DFT results

We ran DFT-HSE06 on cubic MgLa₃Fe [Pm3̄m, #221] and found that its calculated Eg is 0.0 eV. We ran HSE06+D3 on monoclinic C₆H₁₄Cl₄CoSb₂ [P2₁/c, #14] and found that its calculated Eg is 4.6 eV. We ran HLE17 on C22H19NOSe [P1] (at 1 GPa) and found that its calculated Eg is 2.2 eV. We ran DFT-r2SCAN on Ga5Sb2AsTe3 [Pmm2] (on the lattice of Ga5Sb2AsSe3) and found that its calculated Eg is 0.2 eV. We ran HSE06@PBE on β-boron oxide [Cmc2₁, #36] and found that its calculated Eg is 10.6 eV. Experimentally, B2O3 (phase not stated) has a band gap of 9.0 eV. We ran DFT-r2SCAN on monoclinic Cu₃AgCd₂Si₂S₈ [C2, #5] and found that its calculated Eg is 1.3 eV. When 87R-silicon carbide ((112̄0) in-plane biaxial strain of +2.4%) is calculated with GFN1-xTB (tight binding), the calculated Eg is 2.1 eV. In experiments on unstrained SiC (4H, P63mc), the band gap is 3.3 eV. When SrSnO3 [Imma] (+2% biaxial strain in the (100) plane, other dimensions held) is calculated with DFT (LDA), the calculated Eg is 1.4 eV. Experimentally, unstrained SrSnO3 (Pnma) has a band gap of 3.88 eV (powder, optical absorption edge). We ran DFT (LDA) on NdAlSi2 [P-3m1] (+1.6% biaxial strain in the (0001) plane) and found that its calculated Eg is 0.0 eV. When Ni3Cd [I4/mmm] (spins alternating (100) planes) is calculated with BEEF-vdW, the calculated Eg is 0.0 eV. When Hg2SiSe4 [I-42m] (on the lattice of Hg2SiS4) is calculated with DFT-PBEsol, the calculated Eg is 0.8 eV. When orthorhombic LaInHgS₃ [Cmcm, #63] is calculated with DFT-PBEsol, the calculated Eg is 0.6 eV. When hexagonal MgIn₂P₂ [P6₃/mmc, #194] is calculated with DFT-r2SCAN, the calculated Eg is 0.0 eV. We ran GAM on tetragonal Ba₂RuCdN [P4/mmm, #123] and found that its calculated Eg is 0.0 eV. When orthorhombic Sr₂Y₄Au₄ZnAgIn₆ [Imm2, #44] is calculated with DFT-HSE06, the calculated Eg is 0.0 eV. We ran DFT-HSE06 on orthorhombic URh₂Si₂ [Fmmm, #69] ((110) in-plane biaxial strain of +0.75%) and found that its calculated Eg is 0.0 eV. We ran DFT-HSE06 on Ba2PtAl [R3m] and found that its calculated Eg is 0.0 eV. We ran CAM-B3LYP on trigonal Cd₂Be₄Se₃Te₃ [P3m1, #156] and found that its calculated Eg is 3.9 eV. We ran DFT-HSE06 on hexagonal ScTi₃N₄ [P6₃/mmc, #194] (lattice fixed to that of YTi₃N₄) and found that its calculated Eg is 0.0 eV. We ran DFT-HSE06 on orthorhombic PdCuPTe₂ [Cmc2₁, #36] and found that its calculated Eg is 0.0 eV. We ran HSE12s on Ca8Te3SeF8 [C2/m] (on the lattice of Ca8Te3SeH8) and found that its calculated Eg is 2.5 eV. When Y3MnAl3Sn2 [P-62m] is calculated with DFT-r2SCAN, the calculated Eg is 0.0 eV. We ran DFT-HSE06 on hexagonal Na₆CrS₄ [P6₃mc, #186] (spin polarisation off) and found that its calculated Eg is 1.5 eV. We ran r2SCAN+D3(BJ)-ATM on monoclinic C₆H₃F₃ [C2/c, #15] (external pressure of 2 GPa) and found that its calculated Eg is 4.6 eV.